Au3 Gd1 O6 (space group R-3, rhombohedral) was studied in r2SCAN, where its density equals 10.69 g/cm³, its energy above competing phases equals 83 meV/atom and its cohesive energy equals 4.15 eV/atom. Within r2SCAN, Au1 K1 O2 (space group Pmmm, orthorhombic) is found to have a volume of 15.9 Å³/atom. Experiment gives it a volume of 15.75 Å³/atom (diffraction). Mg4 O5 W1 (space group I4/m, tetragonal) was studied in r2SCAN+U, where its volume equals 9.8 Å³/atom. Al1 Br6 Sc1 (space group R3, rhombohedral) (temperature: 300) was studied in Boltzmann equation in r2SCAN+rVV10, where its mean lattice thermal conductivity in r2SCAN with dispersion forces at 300 K equals 1.99 W/(m K), its lattice thermal conductivity in its worst direction at 300 K by the Boltzmann equation in r2SCAN equals 0.67 W/(m K), its ratio of the best direction's lattice thermal conductivity to the worst's at 300 K by the Boltzmann equation in r2SCAN equals 3.97, its mean width of the phonons, as a share of their frequency, at 300 K by the Boltzmann equation in r2SCAN equals 3.55 % and its share of the lattice thermal conductivity that is tunnelling between modes at 300 K by the Boltzmann equation in r2SCAN equals 6.29 %.